- MgCd2In2SiO8 [No. 8]: PBE crystallographic density Dx 5.739 g/cc, average nearest-neighbor distance 1.977 Å, unit-cell edge length a 17.58 Å, b 3.338 Å, unit-cell parameter c 6.314 Å, conventional-cell β 97.42 degrees
- W2MoS8O [No. 65]: PBEsol crystallographic density Dx 3.901 g/cc, average nearest-neighbor distance 2.266 Å, unit-cell edge length a 9.061 Å, b 15.61 Å, unit-cell parameter c 4.431 Å, mean O–neighbor distance (2 nearest neighbors) 2.216 Å
- Hf2ScN3 [No. 71]: PBEsol crystallographic density Dx 10.93 g/cc, average nearest-neighbor distance 2.233 Å, unit-cell edge length a 3.169 Å, b 4.475 Å, unit-cell parameter c 9.509 Å, mean Hf–neighbor distance (6 nearest neighbors) 2.236 Å
- CsKNO8I [No. 119]: PBE crystallographic density Dx 3.074 g/cc, unit-cell edge length a 5.864 Å, unit-cell parameter c 13.85 Å, mean K–neighbor distance (4 nearest neighbors) 2.828 Å
- NaAuF4 [No. 140]: PBEsol crystallographic density Dx 5.880 g/cc, average nearest-neighbor distance 2.018 Å, unit-cell edge length a 5.653 Å, unit-cell parameter c 10.46 Å, mean Na–neighbor distance (8 nearest neighbors) 2.443 Å [measured: density = 5.88 g/cm³ (KBrF4 type, powder, X-ray density), a = 5.64, c = 10.49 Å (powder diffraction)]
- Na2InAgH4O4 [I-42m]: PBE crystallographic density Dx 3.724 g/cc, average nearest-neighbor distance 1.483 Å, unit-cell edge length a 6.798 Å, unit-cell parameter c 6.497 Å, mean In–neighbor distance (14 nearest neighbors) 2.846 Å, mean Ag–neighbor distance (14 nearest neighbors) 2.812 Å
- ZrGeSi4O12 [No. 21]: PBEsol crystallographic density Dx 2.732 g/cc, average nearest-neighbor distance 1.644 Å, unit-cell edge length a 5.167 Å, b 9.410 Å, unit-cell parameter c 11.71 Å, mean Zr–neighbor distance (4 nearest neighbors) 1.938 Å
- Zn3S2Se [Cm]: PBEsol crystallographic density Dx 4.644 g/cc, average nearest-neighbor distance 2.336 Å, unit-cell edge length a 6.672 Å, b 11.56 Å, unit-cell parameter c 6.674 Å, conventional-cell β 109.5 degrees
- Ta6NbSbN8O8 [No. 1]: r²SCAN crystallographic density Dx 7.872 g/cc, average nearest-neighbor distance 1.941 Å, unit-cell edge length a 6.806 Å, b 7.740 Å, unit-cell parameter c 7.772 Å, mean Nb–neighbor distance (6 nearest neighbors) 2.039 Å
- Pb2SeS [No. 123]: PBE crystallographic density Dx 7.637 g/cc, average nearest-neighbor distance 3.056 Å, mean S–neighbor distance (6 nearest neighbors) 3.057 Å, mean Se–neighbor distance (6 nearest neighbors) 3.057 Å
- SnPbSi6C4Ge4 [Pm]: PBE crystallographic density Dx 5.011 g/cc, average nearest-neighbor distance 2.080 Å, unit-cell edge length a 6.393 Å, b 3.398 Å, unit-cell parameter c 12.92 Å, conventional-cell β 100.4 degrees
- HfTi3O8 [No. 121]: PBE crystallographic density Dx 5.960 g/cc, average nearest-neighbor distance 1.906 Å, unit-cell edge length a 4.879 Å, unit-cell parameter c 10.54 Å, mean Hf–neighbor distance (4 nearest neighbors) 2.067 Å, mean Ti–neighbor distance (4 nearest neighbors) 1.903 Å